{"compound": "BiSbTeSe2", "space_group": "P2_1/m, monoclinic", "experiment": "BiSbTeSe2 (tetradymite solid solution, R-3m): band gap = 0.3 eV (77 K, scanning tunneling spectroscopy)", "method": "HSE06", "computed minimum direct band gap [eV]": 0.93}
{"compound": "InOCl2", "space_group": "C2/m, monoclinic", "method": "rev-vdW-DF2", "computed minimum direct band gap [eV]": 1.71}
{"compound": "SrSiF6 (strontium fluorosilicate)", "space_group": "R-3m, rhombohedral", "method": "HSE06", "computed minimum direct band gap [eV]": 10.20}
{"compound": "CsSiBr3", "space_group": "R3m, rhombohedral", "method": "r2SCAN+rVV10", "computed minimum direct band gap [eV]": 1.14}
{"compound": "KP2N3F2", "space_group": "P321, trigonal", "method": "HSE06", "computed minimum direct band gap [eV]": 6.32}
{"compound": "RbScZnPo3", "space_group": "Cmcm", "method": "HSE06", "computed minimum direct band gap [eV]": 1.33}
{"compound": "Na2PbMgO4", "space_group": "P2/m", "method": "PBEsol", "computed minimum direct band gap [eV]": 1.53}
{"compound": "CsSiCl3", "space_group": "R3m, rhombohedral", "method": "HSE06", "computed minimum direct band gap [eV]": 3.27}
{"compound": "K2PtAt6", "space_group": "I4/mmm, tetragonal", "method": "HSE06", "computed minimum direct band gap [eV]": 0.32}
{"compound": "CsHoCdTe3", "space_group": "Cmcm, orthorhombic", "method": "HSE06", "remark": "4f levels left out", "computed minimum direct band gap [eV]": 2.30}
{"compound": "Li2SO4·H2O", "space_group": "P21", "method": "HSE06", "computed minimum direct band gap [eV]": 7.85}
{"compound": "Li2HfCl6", "space_group": "C2/m", "method": "HSE06", "computed minimum direct band gap [eV]": 5.43}
{"compound": "CaO (calcia)", "space_group": "P6_3/mmc, hexagonal", "experiment": "CaO (phase not stated): smallest direct gap = 6.88 eV (2 K, at X)", "method": "HSE06", "computed minimum direct band gap [eV]": 5.76}
{"compound": "Ag3Ir(CN)6 (silver hexacyanoiridate)", "space_group": "P1, triclinic", "system": "no spin", "method": "r²SCAN", "computed minimum direct band gap [eV]": 3.95}
{"compound": "BaBC3N3(CN)", "space_group": "C2/m, monoclinic", "method": "HSE06", "computed minimum direct band gap [eV]": 4.79}
{"compound": "Li3AgBr4", "space_group": "Pm-3m, cubic", "method": "HSE06", "computed minimum direct band gap [eV]": 4.51}